Simulation summary

Crystal & Space group & Case & lab value & Functional & Result \\
\hline
SiSe₂F₅ & C2/m, No. 12 & - & - & HSE06+D3(BJ) & formation energy -2.23 eV/atom \\
PtAuNi₂Si₂ & P3m1, No. 156 & - & - & DFT-r2SCAN & density of states within about 0.2 eV of the Fermi level 0.378 states/eV per atom; Drude plasma energy (mean over directions) 5.564 eV; Drude plasma energy (in the basal plane) 6.089 eV; Drude plasma energy (along c) 4.330 eV; resistivity times mean free path, ρλ (mean over directions) 11.55 10⁻¹⁶ Ω m²; resistivity times mean free path, ρλ (in the basal plane) 10.31 10⁻¹⁶ Ω m² \\
Li2InAlSe2S2 & C2 & - & - & DFT-r2SCAN & formation energy -1.24 eV/atom \\
K₂ZrRuO₆ & Fm3̄m, No. 225 & - & - & MACE-MPA-0 (machine-learned potential) & lowest optical phonon at the zone centre (negative if imaginary) 136.0 cm⁻¹ \\
SnPbSi2O8 & C2/m & - & - & LAK & volume 10.4 Å³/atom \\
YLiAu₄ & R3m, No. 160 & - & - & DFT-r2SCAN & resistivity times mean free path, ρλ (along c) 33.90 10⁻¹⁶ Ω m² \\
Eu₂Bi₃ & Immm, No. 71 & - & - & DFT-PBEsol & transverse speed of sound in a polycrystal 1.558 km/s; elastic Debye temperature 162.9 K \\
MgZn₃Te₄ & P4̄3m, No. 215 & +1.5% biaxial strain in the (110) plane & unstrained MgZn3Te4 (alloy, F-43m): band gap = 2.4 eV (UV-vis-NIR transmittance) & DD-RSH-CAM & computed smallest direct gap 2.517 eV \\
K₂CdSnS₄ & C2, No. 5 & +1.6% uniaxial strain along [010] & - & DFT-HSE06 & computed smallest direct gap 2.980 eV \\
LaH₂I & R3̄m, No. 166 & - & - & TASK & hole mass (harmonic mean over directions) 1.945 m_e \\
Al₂BAs₃ & P3m1, No. 156 & -1% uniaxial strain along [0001] & - & DFT (LDA) & energy relative to the unstrained cell 1.135 meV/atom; uniaxial stress, positive in tension -1.814 GPa \\
Sr₂AuP & R3̄m, No. 166 & - & - & DFT-r2SCAN & lowest optical phonon at the zone centre (negative if imaginary) 62.81 cm⁻¹; mean lattice thermal conductivity at 300 K 1.294 W/(m K); lattice thermal conductivity across the c axis at 300 K 1.409 W/(m K); lattice thermal conductivity along the c axis at 300 K 1.065 W/(m K); mean lattice thermal conductivity at 300 K with a single isotope of each element 1.294 W/(m K) \\
Ge₂Si₃C₂ & R3m, No. 160 & - & - & MACE-MPA-0 (machine-learned potential) & bulk modulus 117 GPa \\
PbCdSTe & R3m, No. 160 & - & - & DFT-PBEsol & lowest optical phonon at the zone centre (negative if imaginary) 38.71 cm⁻¹ \\
CsLaTe2 & R-3m & - & - & optB88-vdW & hole mass (harmonic mean over directions) 0.436 m_e; shear modulus (Hill average) 15.52 GPa; Young's modulus (Hill average) 39.23 GPa; elastic constant C11 48.62 GPa; elastic constant C12 14.48 GPa \\
Ba₅CaGa₂O₂ & I4/mmm, No. 139 & - & - & DFT-HSE06 & formation energy -1.19 eV/atom \\
SnHgS2 & P3m1 & +1.5% uniaxial strain along [11-20] & - & DFT (LDA) & computed band gap 0.22 eV \\
IrNiCu₂Al₄ & Pmmm, No. 47 & - & - & HISS & computed band gap 0.00 eV \\
Pd₃PtIn₄ & Pm, No. 6 & - & - & r2SCAN+SOC & density of states within about 0.2 eV of the Fermi level 0.403 states/eV per atom \\
SrAgIn₂Sn & I4mm, No. 107 & - & - & DFT-PBEsol & formation energy -0.40 eV/atom \\
Ca₂Pd₄SiGeAs₂ & Amm2, No. 38 & - & - & PET-MAD-S 1.6 (machine-learned potential) & bulk modulus 92 GPa \\
BaNiZnF₆ & P312, No. 149 & - & - & DFT-PBEsol & bulk modulus 69 GPa \\
Ba₂ZnF₆ & P3̄m1, No. 164 & +0.75% uniaxial strain along [0001] & - & N12 & mean electronic relative permittivity 2.552; long-wavelength refractive index (mean over directions) 1.597; birefringence (extraordinary less ordinary index) -0.003 \\
GaAl₄P₅ & I4̄, No. 82 & - & - & DFT (LDA) & computed smallest direct gap 1.942 eV \\